First-principles data

* ordered In₀.₅Ga₁.₅O₃ [Cm]: HSE06 theoretical band gap 3.68 eV [expt.: In0.5Ga1.5O3 (alloy, monoclinic beta-Ga2O3 type (dominant), C2/m): band gap 4.55 eV (film)]
* Mg₂Ti₃O₈ [P6₃mc], interstitial Ga: the study of a defect (r²SCAN, against HSE06's band edges, with one trapped carrier's self-interaction removed) energy of formation of the defect with the Fermi energy at the gap centre, in the growth limit that favours it -3.21 eV, ΔE_f of the interstitial (E_F at mid-gap, μ of the pure element) -3.21 eV
* brookite (TiO₂): an optimally tuned hybrid theoretical band gap 4.05 eV [expt.: band gap 3.2 eV (brookite, direct)]
* PtPb [P6₃/mmc], (202̄1)-oriented surface: r2SCAN E_surf 0.85 J/m2
* Cu₃GeSe₄ [I4̄2m], (112)-oriented surface: r2SCAN E_surf 0.49 J/m2
* Zn₂Mo₃O₈ [P6₃mc]: r2SCAN net magnetization 0.00 μB per atom
* BiInSeS₂ [Pnma]: r2SCAN mean atomic volume 25.6 Å³/atom
* Cu₃Te₂Se [Imm2]: r²SCAN+rVV10 theoretical density 6.37 g/cm³, E_compound − E_competing phases 31 meV/atom, atomization energy per atom 3.43 eV/atom, electronic density of states at the Fermi level N(E_F) 0.68 per eV per atom
* Ge5Se6 [C2/m]: r²SCAN+rVV10 rigidity modulus 26 GPa, Young's modulus 67 GPa
* Pb5Bi3 [I4/mcm], (211) surface: r²SCAN+rVV10 E_surf 0.48 J/m2
* Cu₂InBSe₄ [I4̄]: HSE06 theoretical band gap 1.72 eV
* Mg₅Ga₂ [Ibam]: r2SCAN enthalpy of formation -0.14 eV/atom [expt.: formation enthalpy -76.3 kJ/mol (referred to solid Mg and solid Ga)]
* ThAs [Fm3̄m]: LDA rigidity modulus 51 GPa, Young's modulus 133 GPa
* La₂FeGaO₆ [P2₁/c]: r2SCAN mean atomic volume 12.0 Å³/atom
* PdSi₃₁B₁₆P₁₆ [C2]: r2SCAN rigidity modulus 88 GPa, Young's modulus 214 GPa
* Ta3Mo2Os [Cmmm]: r2SCAN theoretical density 15.64 g/cm³, E_compound − E_competing phases 15 meV/atom, atomization energy per atom 7.57 eV/atom, electronic density of states at the Fermi level N(E_F) 0.52 per eV per atom
* La₁₁CuIn₈Ga₁₂O₄₈ [P1]: r²SCANh theoretical band gap 1.63 eV
* CuPt₂S₄ [P2/m], temperature: 300, mass of: Cu, mass: 254.0: Boltzmann equation in r²SCAN, with Cu's mass set to 254 orientation-averaged phonon thermal conductivity at 300 K from the Boltzmann transport equation using r²SCAN and a modified mass for one element 4.42 W m⁻¹ K⁻¹, largest eigenvalue of κ_lat (r2SCAN, phonon BTE, T = 300 K, one element's mass altered) 5.36 W m⁻¹ K⁻¹, lattice thermal conductivity along the least conductive direction at 300 K (BTE, r2SCAN, one element's atomic mass modified) 3.75 W m⁻¹ K⁻¹, ratio of κ_ph along the most conductive direction to that along the least conductive at 300 K with one element assigned a different mass (Boltzmann transport, r²SCAN meta-GGA) 1.43, orientationally averaged lattice thermal conductivity κ_l at 300 K with monoisotopic elements and mass substitution on one species (Peierls–Boltzmann equation, r2SCAN) 4.47 W m⁻¹ K⁻¹, mean phonon Γ/ω at 300 K (r2SCAN BTE, atomic mass of one species altered) 1.40 %
* AgCu₂AsTe₄ [I4̄2m], (112)-oriented surface: RPBE (remark: relaxed again to a volume 9% larger than its try's) RPBE E_ad(OH) 0.49 eV, RPBE E_ad(OOH) 3.78 eV, difference in adsorption energies ΔΔE_ads(OH − OOH) at the RPBE level -3.289 eV
* KNa₂AsO₄ [I4̄2m]: r2SCAN theoretical density 3.14 g/cm³, atomization energy per atom 4.03 eV/atom
* Sr₃Mg₂In₉ [Immm], (012)-oriented surface: r2SCAN E_surf 0.59 J/m2
* NbGe [P213], dilute Bi solute: r2SCAN E_sol(Bi) 1.33 eV, solution energy of Bi at the solubility limit 1.33 eV, Bi solute misfit volume ΔV 9.2 Å3
* Zr₂Ge [I4/mcm]: r²SCAN+rVV10, Reuss's bound at 300 K r2SCAN Reuss-averaged bulk modulus at 300 K 125.9 GPa
* CuCd2InS4 [I-4]: r²SCAN+rVV10 enthalpy of formation -0.71 eV/atom